Calculated properties

## 19H-SiC (P3m1), -0.5% biaxial strain in the (10-10) plane
Tersoff (force field) results
volume: 10.0 Å³ per atom
measured: unstrained SiC (P3m1): volume = 10.34 Å³/atom (diffraction)

## VCoSi (F-43m), +2% uniaxial strain along [001]
DFT-PBE results
remark: doubtful
static dielectric constant: 44.1

## WSe<sub>3</sub> (P-1)
DFT (LDA) results
calculated band gap: 0.00 eV

## AlB2-type ZrB2 (P6/mmm)
TPSS results
calculated band gap: 0.00 eV

## PbO, nanosheet
DFT (LDA) results
electron affinity: 2.46 eV

## Ti<sub>6</sub>BSi<sub>2</sub> (P-62m), +3% biaxial strain in the (0001) plane, other dimensions held
DFT-PBEsol results
calculated band gap: 0.00 eV

## PtSeS (P3m1), +3% biaxial strain in the (0001) plane
rev-vdW-DF2 results
calculated band gap: 0.00 eV

## MgNbO<sub>3</sub> (Pm-3m)
MACE-MPA-0 (machine-learned potential) results
volume: 12.9 Å³ per atom

## LiBiF6 (R-3)
PBE+D3 results
mean electron effective mass: 1.28 electron masses

## Na<sub>2</sub>NiO<sub>2</sub> (Immm), +1% uniaxial strain along [100]
B3LYP results
calculated smallest direct gap: 3.893 eV

## InGaO3 (R-3)
PBE+D3(BJ) results
formation energy: -1.71 eV per atom

## Au<sub>2</sub>Bi<sub>2</sub>SnSb (Pmm2)
DFT-PBE results
density of states within about 0.4 eV of the Fermi level: 0.368 states/eV per atom

## Pb<sub>3</sub>CGe<sub>2</sub> (P3m1)
PET-OMat-S (machine-learned potential) results
lowest optical phonon at the zone centre (negative if imaginary): 24.42 cm⁻¹

## ordered Hg<sub>0.5</sub>Zn<sub>0.5</sub>Te (P6<sub>3</sub>mc)
DFT-PBEsol results
volume: 31.2 Å³ per atom

## rock-salt PbSe (Fm-3m), +1.6% biaxial strain in the (110) plane, other dimensions held
GFN1-xTB (tight binding) results
energy relative to the unstrained cell: 9.126 meV/atom
mean in-plane stress, positive in tension: 3.376 GPa

## ordered Cd<sub>0.5</sub>Zn<sub>0.5</sub>S<sub>0.5</sub>Se<sub>0.5</sub> (P3m1)
MACE-MPA-0 (machine-learned potential) results
volume: 25.0 Å³ per atom

## rhombohedral BaTiO<sub>3</sub>
DFT-PBE results
calculated band gap: 2.57 eV
measured: BaTiO3 (perovskite): band gap = 3.2 eV (approximate, undoped)

## ordered MnSb<sub>0.5</sub>As<sub>0.5</sub> (P-6m2)
DFT-PBEsol results
volume: 16.9 Å³ per atom

## TaMo<sub>3</sub>Se<sub>8</sub> (P-6m2), -0.8% biaxial strain in the (0001) plane
PBE+D3(BJ) results
volume: 19.9 Å³ per atom

## 1T-HfSe<sub>2</sub> (P-3m1), -1% uniaxial strain along [11-20]
rev-vdW-DF2 results
energy relative to the unstrained cell: 0.943 meV/atom
uniaxial stress, positive in tension: -1.224 GPa

## ordered GeZr<sub>0.5</sub>Ti<sub>0.5</sub>O<sub>3</sub> (I4mm)
DFT (r2SCAN) results
mean electron effective mass: 0.43 electron masses

## HfTiS4 (P3m1)
r2SCAN+D3(BJ) results
volume: 21.0 Å³ per atom

## BaSr<sub>2</sub>Ti<sub>3</sub>O<sub>9</sub> (P-3m1), -0.5% biaxial strain in the (0001) plane
DFT-PBEsol results
remark: doubtful
hole mass (harmonic mean over directions): 1.119 m_e

## GeS<sub>2</sub>O<sub>6</sub> (P2<sub>1</sub>/c)
DFT-PBE results
volume: 13.7 Å³ per atom